Task: estimate the r2SCAN result for CdHg2In3Sb3S3 (space group Cm).
Answer: theoretical bandgap energy 0.00 eV

Q: What does HSE03 give for CaAg2SeTe (space group P3m1) (at the lattice parameters of SrAg2SeTe)?
A: The theoretical bandgap energy is 0.96 eV.

Task: estimate the AM05 result for K2PdS3 (space group C2/m).
Answer: theoretical bandgap energy 0.71 eV

Task: estimate the HSE06 result for ordered Ba0.5Sr0.25Ca0.25O (space group P2/m) (sheared by +1.8% between the [100] and [010] axes).
Answer: theoretical bandgap energy 3.61 eV

Task: estimate the DD-RSH-CAM result for hexagonal LiO (uniaxial strain ∥ [11-20]: -1%).
Answer: theoretical bandgap energy 6.98 eV
Experimentally, unstrained LiO (P63/mmc) has an optical gap of 3.0 eV (powder, 295 K, UV/Vis diffuse reflectance).

Q: What does HISS give for HfMoGe (space group Pnma) (+3% (100) biaxial strain)?
A: The theoretical bandgap energy is 0.00 eV.

Task: estimate the PBEsol result for Ta2Si3C5 (space group P3m1) (uniaxial strain ∥ [0001]: -2.25%).
Answer: theoretical bandgap energy 0.00 eV

Task: estimate the GW (G0W0 from PBEsol) result for CaBiAsO6 (space group P312).
Answer: theoretical bandgap energy 3.36 eV